Computed values

With DFT-r2SCAN, we obtain for bcc Co a volume of 11.0 Å³ per atom. Measurements on Co (Fm-3m) find a volume of 11.13 Å³/atom (291 K, diffraction).
With rev-vdW-DF2, we obtain for AuGaH4 (Cmmm, No. 65) a volume of 11.5 Å³ per atom.
Calculations on PtCuAsS2 (Cmc2_1, No. 36) (uniaxial strain ε = -1.2% along [010]) with DFT-r2SCAN yield a volume of 17.4 Å³ per atom. When unstrained PtCuAsS2 (Cmc21) is measured, the volume is 17.45 Å³/atom (diffraction).
With PET-OMat-S (machine-learned potential), we obtain for AuCoIn2Sn6 (C2, No. 5) a volume of 24.4 Å³ per atom.
With DFT-PBEsol, we obtain for Ti2AlN (P63/mmc) (-1% biaxial strain in the (0001) plane) a volume of 12.7 Å³ per atom.
With DFT-PBEsol, we obtain for ZrSiCSn (Pmm2, No. 25) a volume of 18.1 Å³ per atom.
Calculations on VW2MoSi8 (P4/mmm, No. 123) with DFT-PBE yield a volume of 13.4 Å³ per atom.
Calculations on D022 TaGa3 (under biaxial strain of +2% in the (001) plane) with PET-OMAD-S (machine-learned potential) yield a volume of 15.9 Å³ per atom. Experimentally, unstrained TaGa3 (I4/mmm) has a volume of 16.05 Å³/atom (diffraction).
With SevenNet-l3i5 (machine-learned potential), we obtain for Mg3Zn2O5 (C2/m, No. 12) (uniaxial strain ε = +1.5% along [001]) a volume of 9.9 Å³ per atom.
With DFT-PBE, we obtain for Al2Cu (P-3m1) (+1.5% biaxial strain in the (11-20) plane) a volume of 15.0 Å³ per atom. In experiments on unstrained Al2Cu (I4/mcm), the volume is 14.96 Å³/atom (diffraction).
Calculations on AsZrN2Cl (I-4m2) with DFT-PBEsol yield a volume of 16.2 Å³ per atom.
With DFT-PBE, we obtain for β-tin Si (I4_1/amd, No. 141) a volume of 15.2 Å³ per atom. In experiments on Si (Fd-3m), the volume is 20.02 Å³/atom (298 K, diffraction).
With DFT-r2SCAN, we obtain for ZnSnO3 (P2/c, No. 13) (under biaxial strain of -2% in the (001) plane) a volume of 10.8 Å³ per atom.
With DFT (LDA), we obtain for Ga4Sb3As (Amm2) (at 1.5 GPa) a volume of 25.8 Å³ per atom.
With DFT (LDA), we obtain for SiO2 (C2221) a volume of 14.8 Å³ per atom. When SiO2 (C2221) is measured, the volume is 15.08 Å³/atom (diffraction).
With PET-MAD-S 1.6 (machine-learned potential), we obtain for TaNbC2 (P3m1) a volume of 11.2 Å³ per atom.
Calculations on CdIn2Se2Te2 (Fmm2, No. 42) with MACE-MPA-0 (machine-learned potential) yield a volume of 33.9 Å³ per atom.
Calculations on Fe4CoPtNi4 (Pm) (+4.5% biaxial strain in the (001) plane) with DFT-PBE yield a volume of 12.5 Å³ per atom.
Calculations on wurtzite ZnO (P63mc) (+1.5% uniaxial strain along [11-20]) with Tersoff (force field) yield a volume of 11.8 Å³ per atom. As measured, unstrained ZnO (P63mc) has a volume of 11.90 Å³/atom (298 K, diffraction).
Calculations on Si2CGe (P3m1, No. 156) with DFT-PBE yield a volume of 16.0 Å³ per atom.
Calculations on EuAuSiGe2 (Cmmm, No. 65) with PBE+U yield a volume of 22.0 Å³ per atom.
Calculations on L12 AuPd3 (Pm-3m, No. 221) with DFT-r2SCAN yield a volume of 15.6 Å³ per atom.
With MACE-MPA-0 (machine-learned potential), we obtain for ScPb2TaO6 (Amm2, No. 38) a volume of 14.3 Å³ per atom.
Calculations on LiCH3S3 (Pna21) with PBE+D3(BJ) yield a volume of 17.7 Å³ per atom.